DFT results

Crystal, Symmetry, Case, Functional, Result, experiment
AsB3N2, "I-4m2, #119", biaxially strained by +1.6% in the (001) plane, GGA-PBEsol, elastic stiffness constant C33 479.3 GPa; elastic stiffness constant C44 240.0 GPa; strain-induced change in total energy 6.937 meV per atom; average in-plane stress (tensile positive) 8.376 GPa; Poisson's ratio (Voigt–Reuss–Hill average) 0.150; longitudinal wave speed c_L in a polycrystal 10.68 km s⁻¹, -
cesium peroxide, "P63/mmc, #194", -, GGA-PBEsol, elastic stiffness constant C33 26.03 GPa; elastic stiffness constant C44 12.31 GPa; Poisson's ratio (Voigt–Reuss–Hill average) 0.420, -
Al5MoTaTi, "P4/mmm, #123", -, GGA-PBEsol, elastic stiffness constant C33 201.7 GPa; elastic stiffness constant C44 92.39 GPa; Poisson's ratio (Voigt–Reuss–Hill average) 0.303, -
Al5Nb3, "P4/mmm, #123", -, r²SCAN, elastic stiffness constant C33 214.3 GPa; elastic stiffness constant C44 106.8 GPa; Poisson's ratio (Voigt–Reuss–Hill average) 0.292, -
RbS2Sc, "R-3m, #166", -, GGA-PBEsol, elastic stiffness constant C33 103.5 GPa; elastic stiffness constant C44 32.79 GPa; Poisson's ratio (Voigt–Reuss–Hill average) 0.242; longitudinal wave speed c_L in a polycrystal 5.263 km s⁻¹; transverse elastic wave velocity in the polycrystal 3.071 km s⁻¹; Debye temperature (elastic) 354.1 K, -
TiNbCN, I41md, -, GGA-PBEsol, elastic stiffness constant C33 616.2 GPa; elastic stiffness constant C44 168.0 GPa; Poisson's ratio (Voigt–Reuss–Hill average) 0.224; longitudinal wave speed c_L in a polycrystal 9.201 km s⁻¹; transverse elastic wave velocity in the polycrystal 5.486 km s⁻¹; Debye temperature (elastic) 833.2 K, "TiNbCN (alloy, Fm-3m): Poisson's ratio 0.22 (sound velocity)"
GaGeHSr, "P3m1, #156", biaxially strained by +1% in the (0001) plane, GGA-PBEsol, elastic stiffness constant C33 62.74 GPa; elastic stiffness constant C44 41.46 GPa; strain-induced change in total energy 1.642 meV per atom; average in-plane stress (tensile positive) 1.487 GPa; Poisson's ratio (Voigt–Reuss–Hill average) 0.169; longitudinal wave speed c_L in a polycrystal 4.503 km s⁻¹, -
YGaN2, P3m1, -1% biaxial strain in the (0001) plane, GGA-PBEsol, elastic stiffness constant C33 197.8 GPa; elastic stiffness constant C44 23.99 GPa; strain-induced change in total energy 1.620 meV per atom; average in-plane stress (tensile positive) -1.626 GPa; Poisson's ratio (Voigt–Reuss–Hill average) 0.377; longitudinal wave speed c_L in a polycrystal 5.838 km s⁻¹, -
AlB2-type scandium diboride, -, -, GGA-PBEsol, elastic stiffness constant C33 379.6 GPa; elastic stiffness constant C44 195.3 GPa; Poisson's ratio (Voigt–Reuss–Hill average) 0.123; longitudinal wave speed c_L in a polycrystal 11.21 km s⁻¹; transverse elastic wave velocity in the polycrystal 7.351 km s⁻¹; Debye temperature (elastic) 1118 K, Debye temperature 790 K (calorimetric)
AgAlS2, P3m1, +1.5% uniaxial strain along [0001], GGA-PBEsol, "elastic stiffness constant C33 189.2 GPa; elastic stiffness constant C44 25.11 GPa; strain-induced change in total energy 1.968 meV per atom; σ (uniaxial, tension positive) 2.397 GPa; Poisson's ratio (Voigt–Reuss–Hill average) 0.308; longitudinal wave speed c_L in a polycrystal 5.394 km s⁻¹", -
Ag2B2CY, "I4/mmm, #139", -, r²SCAN, "elastic stiffness constant C33 250.7 GPa; elastic stiffness constant C44 34.01 GPa; directionally averaged bare plasma frequency 4.920 eV; in-plane Drude plasma frequency 4.963 eV; Drude plasma energy ħω_p along the c axis 4.834 eV; product of resistivity and electron mean free path, averaged over directions 15.13 10⁻¹⁶ Ω m²", -
AlB2-type hafnium diboride, -, -, r²SCAN, elastic stiffness constant C33 460.1 GPa; elastic stiffness constant C44 270.1 GPa; Poisson's ratio (Voigt–Reuss–Hill average) 0.129; longitudinal wave speed c_L in a polycrystal 7.282 km s⁻¹; transverse elastic wave velocity in the polycrystal 4.752 km s⁻¹; Debye temperature (elastic) 722.7 K, "Poisson's ratio 0.12 (AlB2 type), Debye temperature 550 K"
As2CaPd2, "I4/mmm, #139", -, GGA-PBEsol, elastic stiffness constant C33 157.6 GPa; elastic stiffness constant C44 34.59 GPa; Poisson's ratio (Voigt–Reuss–Hill average) 0.362; longitudinal wave speed c_L in a polycrystal 4.434 km s⁻¹; transverse elastic wave velocity in the polycrystal 2.063 km s⁻¹; Debye temperature (elastic) 261.2 K, "Debye temperature 276 K (ThCr2Si2-type, collapsed tetragonal, single crystal, calorimetric, low-temperature heat capacity)"
beryllium sulfate, "I-4, #82", -, GGA-PBEsol, elastic stiffness constant C33 92.28 GPa; elastic stiffness constant C44 33.96 GPa; Poisson's ratio (Voigt–Reuss–Hill average) 0.111; longitudinal wave speed c_L in a polycrystal 5.572 km s⁻¹; transverse elastic wave velocity in the polycrystal 3.686 km s⁻¹; Debye temperature (elastic) 526.6 K, -
Al2PAs, P3m1, +2.4% biaxial strain in the (0001) plane, GGA-PBEsol, elastic stiffness constant C33 143.8 GPa; elastic stiffness constant C44 34.67 GPa; strain-induced change in total energy 12.95 meV per atom; average in-plane stress (tensile positive) 3.888 GPa; Poisson's ratio (Voigt–Reuss–Hill average) 0.251; longitudinal wave speed c_L in a polycrystal 6.407 km s⁻¹, -
CdSe2Zn, "P3m1, #156", -, GGA-PBEsol, elastic stiffness constant C33 104.5 GPa; elastic stiffness constant C44 16.93 GPa; Poisson's ratio (Voigt–Reuss–Hill average) 0.344; longitudinal wave speed c_L in a polycrystal 3.868 km s⁻¹; transverse elastic wave velocity in the polycrystal 1.885 km s⁻¹; Debye temperature (elastic) 215.0 K, -
wurtzite ZnS, P63mc, -, GGA-PBEsol, elastic stiffness constant C33 150.7 GPa; elastic stiffness constant C44 28.33 GPa; Poisson's ratio (Voigt–Reuss–Hill average) 0.313; longitudinal wave speed c_L in a polycrystal 5.431 km s⁻¹; transverse elastic wave velocity in the polycrystal 2.833 km s⁻¹; Debye temperature (elastic) 352.6 K, "C33 140 GPa (single crystal, ultrasonic), C44 28.6 GPa, Poisson's ratio 0.31 (single crystal); ZnS (phase not stated): Debye temperature 336 K (from elastic constants extrapolated to 0 K); ZnS (sphalerite, F-43m): longitudinal speed of sound 5.36 km/s, transverse speed of sound 2.56 km/s"
α-beryllium oxide, -, -, GGA-PBEsol, elastic stiffness constant C33 474.2 GPa; elastic stiffness constant C44 136.9 GPa; Poisson's ratio (Voigt–Reuss–Hill average) 0.213; longitudinal wave speed c_L in a polycrystal 11.84 km s⁻¹; transverse elastic wave velocity in the polycrystal 7.150 km s⁻¹; Debye temperature (elastic) 1237 K, "C33 494 GPa (bromellite), C44 148 GPa (bromellite), Poisson's ratio 0.26 (ceramic), longitudinal speed of sound 12.16 km/s (298 K), transverse speed of sound 7.411 km/s (wurtzite, 298 K, Hill average of single-crystal elastic constants, ultrasonic pulse), Debye temperature 1173 K"
delafossite CuLaO2, -, -, GGA-PBEsol, elastic stiffness constant C33 205.5 GPa; elastic stiffness constant C44 10.66 GPa; Poisson's ratio (Voigt–Reuss–Hill average) 0.387; longitudinal wave speed c_L in a polycrystal 5.146 km s⁻¹; transverse elastic wave velocity in the polycrystal 2.211 km s⁻¹; Debye temperature (elastic) 285.5 K, -
CCdS3, "R-3c, #167", -, GGA-PBEsol, elastic stiffness constant C33 53.96 GPa; elastic stiffness constant C44 15.58 GPa; Poisson's ratio (Voigt–Reuss–Hill average) 0.346; longitudinal wave speed c_L in a polycrystal 4.610 km s⁻¹; transverse elastic wave velocity in the polycrystal 2.239 km s⁻¹; Debye temperature (elastic) 277.9 K, -
α-germanium telluride, "R3m, #160", at 2 gigapascals, GGA-PBEsol, elastic stiffness constant C33 74.66 GPa; elastic stiffness constant C44 56.00 GPa; Poisson's ratio (Voigt–Reuss–Hill average) 0.207; longitudinal wave speed c_L in a polycrystal 4.069 km s⁻¹; transverse elastic wave velocity in the polycrystal 2.474 km s⁻¹; Debye temperature (elastic) 277.8 K, "GeTe (R3m) at ambient pressure: Poisson's ratio 0.27 (resonant ultrasound spectroscopy at room temperature), longitudinal speed of sound 3.3 km/s (polycrystal, resonant ultrasound spectroscopy), transverse speed of sound 1.8 km/s (polycrystal, resonant ultrasound spectroscopy); GeTe (trigonal, distorted NaCl, R3m) at ambient pressure: Debye temperature 205 K (calorimetric, three-dimensional Debye fit, 50 K to room temperature)"
HgSeTe2Zn2, "I-4m2, #119", -, GGA-PBEsol, elastic stiffness constant C33 67.22 GPa; elastic stiffness constant C44 28.23 GPa; Poisson's ratio (Voigt–Reuss–Hill average) 0.323; longitudinal wave speed c_L in a polycrystal 3.462 km s⁻¹; transverse elastic wave velocity in the polycrystal 1.772 km s⁻¹; Debye temperature (elastic) 194.5 K, -
ClO3Rb, "R3m, #160", -, GGA-PBEsol, elastic stiffness constant C33 15.09 GPa; elastic stiffness constant C44 11.25 GPa; Poisson's ratio (Voigt–Reuss–Hill average) 0.254; longitudinal wave speed c_L in a polycrystal 3.026 km s⁻¹; transverse elastic wave velocity in the polycrystal 1.738 km s⁻¹; Debye temperature (elastic) 222.4 K, -
BaMg2P2, P-3m1, -, GGA-PBEsol, elastic stiffness constant C33 104.9 GPa; elastic stiffness constant C44 46.09 GPa; Poisson's ratio (Voigt–Reuss–Hill average) 0.210; longitudinal wave speed c_L in a polycrystal 5.659 km s⁻¹; transverse elastic wave velocity in the polycrystal 3.428 km s⁻¹; Debye temperature (elastic) 388.4 K, -
calcium cyanamide, "R-3m, #166", biaxially strained by +0.75% in the (0001) plane, GGA-PBEsol, elastic stiffness constant C33 203.8 GPa; elastic stiffness constant C44 6.99 GPa; strain-induced change in total energy 0.443 meV per atom; average in-plane stress (tensile positive) 0.812 GPa; Poisson's ratio (Voigt–Reuss–Hill average) 0.375, -
Cu2Ge2Sr, "I4/mmm, #139", -, GGA-PBEsol, elastic stiffness constant C33 137.9 GPa; elastic stiffness constant C44 44.15 GPa; Poisson's ratio (Voigt–Reuss–Hill average) 0.267; longitudinal wave speed c_L in a polycrystal 4.633 km s⁻¹; transverse elastic wave velocity in the polycrystal 2.613 km s⁻¹; Debye temperature (elastic) 330.0 K, -
magnesium germanium nitride, "R3m, #160", biaxially strained by -2.4% in the (0001) plane, GGA-PBEsol, elastic stiffness constant C33 336.2 GPa; elastic stiffness constant C44 45.18 GPa; strain-induced change in total energy 15.54 meV per atom; average in-plane stress (tensile positive) -8.795 GPa; Poisson's ratio (Voigt–Reuss–Hill average) 0.309; longitudinal wave speed c_L in a polycrystal 7.546 km s⁻¹, -
BaBi2Mg2, "P-3m1, #164", -, GGA-PBEsol, elastic stiffness constant C33 59.62 GPa; elastic stiffness constant C44 25.67 GPa; Poisson's ratio (Voigt–Reuss–Hill average) 0.237; longitudinal wave speed c_L in a polycrystal 3.296 km s⁻¹; transverse elastic wave velocity in the polycrystal 1.935 km s⁻¹; Debye temperature (elastic) 198.5 K, -
α-molybdenum diboride, -, -, GGA-PBEsol, elastic stiffness constant C33 413.6 GPa; elastic stiffness constant C44 155.1 GPa; highest Gamma-point phonon wavenumber of the calculated cell 851.8 1/cm; Poisson's ratio (Voigt–Reuss–Hill average) 0.279; longitudinal wave speed c_L in a polycrystal 8.482 km s⁻¹; transverse elastic wave velocity in the polycrystal 4.695 km s⁻¹, -
AuBaP, "P63/mmc, #194", -, GGA-PBEsol, elastic stiffness constant C33 88.19 GPa; elastic stiffness constant C44 33.93 GPa; Poisson's ratio (Voigt–Reuss–Hill average) 0.270; longitudinal wave speed c_L in a polycrystal 3.778 km s⁻¹; transverse elastic wave velocity in the polycrystal 2.121 km s⁻¹; Debye temperature (elastic) 241.1 K, -
TiWRuC, P63mc, -, GGA-PBEsol, elastic stiffness constant C33 508.5 GPa; elastic stiffness constant C44 53.05 GPa; Poisson's ratio (Voigt–Reuss–Hill average) 0.348; longitudinal wave speed c_L in a polycrystal 5.843 km s⁻¹; transverse elastic wave velocity in the polycrystal 2.823 km s⁻¹; Debye temperature (elastic) 407.6 K, -
AgAlO2, P63/mmc, -, GGA-PBEsol, elastic stiffness constant C33 499.0 GPa; elastic stiffness constant C44 20.10 GPa; Poisson's ratio (Voigt–Reuss–Hill average) 0.333, -